Calculated properties

Within DFT (r2SCAN), Ruddlesden-Popper Sr2TiO4 (I4/mmm, no. 139) (-3% biaxial strain in the (001) plane) (remark: doubtful) is found to have a mean electron effective mass of 0.60 electron masses.

Within DFT (PBEsol), Ga3Pt (Pm-3n, no. 223) is found to have a formation energy of -0.30 eV per atom.

In experiments on HfB2 (P6/mmm), the Poisson's ratio is 0.12 (AlB2 type) and the Debye temperature is 499 K (calorimetric, low temperature, acoustic modes only convention, low-temperature heat capacity). Within DFT (PBEsol), AlB2-type HfB2 is found to have an elastic constant C33 of 475.0 GPa, an elastic constant C44 of 277.6 GPa, a Poisson's ratio (Hill average) of 0.135, a longitudinal speed of sound in a polycrystal of 7.312 km/s, a transverse speed of sound in a polycrystal of 4.751 km/s and an elastic Debye temperature of 726.7 K.

K3P (Fm-3m) was studied in DFT (PBEsol), where its shear modulus (Hill average) equals 8.38 GPa, its Young's modulus (Hill average) equals 21.59 GPa, its elastic constant C11 equals 21.05 GPa, its elastic constant C12 equals 15.05 GPa and its elastic constant C44 equals 16.14 GPa.

As measured, Mo (Im-3m) at ambient pressure has a band gap of 0 eV (a metal, no gap). Mo (Im-3m, no. 229) (at 15 GPa) was studied in DFT (PBE), where its calculated band gap equals 0.00 eV.

Within r2SCAN+D3(BJ)-ATM, In2Sn (Fm-3m, no. 225) is found to have a volume of 30.3 Å³ per atom.

When Na2Se (Fm-3m) at ambient pressure is measured, the volume is 26.31 Å³/atom (diffraction). Within DFT (PBEsol), antifluorite Na2Se (at 2 GPa) is found to have a volume of 24.1 Å³ per atom.

In the lab, NaI (Fm-3m) at ambient pressure shows a bulk modulus of 15 GPa (isothermal, static compression). Within PET-OMAD-S (machine-learned potential), B1 NaI (at 2 GPa) is found to have a bulk modulus of 25 GPa.

In experiments on BN (F-43m), the volume is 5.91 Å³/atom (diffraction). c-BN was studied in DFT (LDA), where its volume equals 5.8 Å³ per atom.

TiPdSi (P4/nmm, no. 129) was studied in MACE-MPA-0 (machine-learned potential), where its bulk modulus equals 129 GPa.

Cd2SeS (P-4m2, no. 115) was studied in hybrid DFT (HSE06), where its calculated band gap equals 1.80 eV.

Within DFT (PBEsol), Cs3RbF4 (Pm-3m, no. 221) is found to have a mean electron effective mass of 0.42 electron masses.

Within MS2, rock-salt SrTe (Fm-3m) (at 2 GPa) is found to have a mean electron effective mass of 0.34 electron masses.

HfMoC (P3m1, no. 156) was studied in WC (remark: doubtful: it includes the strain energy of another functional's geometry), where its formation energy equals -0.49 eV per atom.

Within DFT (PBEsol), NiCoSi2 (P4/mmm) is found to have an elastic constant C13 of 195.8 GPa, an elastic constant C33 of 254.9 GPa, an elastic constant C44 of 71.56 GPa, a Poisson's ratio (Hill average) of 0.403, a longitudinal speed of sound in a polycrystal of 6.388 km/s and a transverse speed of sound in a polycrystal of 2.579 km/s.

L10 PtZn (at 7.5 GPa) was studied in DFT (PBEsol), where its elastic constant C13 equals 211.0 GPa, its elastic constant C33 equals 281.6 GPa, its elastic constant C44 equals 108.3 GPa, its Poisson's ratio (Hill average) equals 0.343, its longitudinal speed of sound in a polycrystal equals 4.715 km/s and its transverse speed of sound in a polycrystal equals 2.303 km/s.

In the lab, unstrained CdSe (P63mc) shows a hole mass of 0.6 m_e. Within DFT (PBEsol), wurtzite CdSe (P63mc) (-1% biaxial strain in the (0001) plane) is found to have a hole mass (harmonic mean over directions) of 0.152 m_e, an energy relative to the unstrained cell of 1.574 meV/atom and a mean in-plane stress, positive in tension of -0.844 GPa.

CaCrS4 (I4_1/amd, no. 141) was studied in DFT (PBEsol), where its volume equals 23.7 Å³ per atom.

Within DFT (PBEsol), VNb2CN2 (P-6m2, no. 187) is found to have a formation energy of -0.92 eV per atom.

Within PBEsol+SOC, HfZrTiN3 (I4mm, no. 107) is found to have a density of states within about 0.2 eV of the Fermi level of 0.340 states/eV per atom.

Within DFT (r2SCAN), Li8Te3O (Pm-3m, no. 221) is found to have a hole mass (harmonic mean over directions) of 0.654 m_e.

Within PET-OMAD-S (machine-learned potential), ScGaN2 (R-3m, no. 166) is found to have a mean lattice thermal conductivity at 300 K of 10.98 W/(m K), a lattice thermal conductivity across the c axis at 300 K of 11.58 W/(m K), a lattice thermal conductivity along the c axis at 300 K of 9.765 W/(m K) and a mean lattice thermal conductivity at 300 K with a single isotope of each element of 11.04 W/(m K).

Measurements on unstrained ZnS (F-43m) find a volume of 20.51 Å³/atom (diffraction). sphalerite (ZnS) (+1% uniaxial strain along [110]) was studied in Stillinger-Weber (force field), where its volume equals 19.8 Å³ per atom.

When ZnS0.5Te0.5 (alloy) is measured, the band gap is 2.36 eV. Within hybrid DFT (HSE06), Zn2STe (P-4m2, no. 115) is found to have a calculated band gap of 1.92 eV.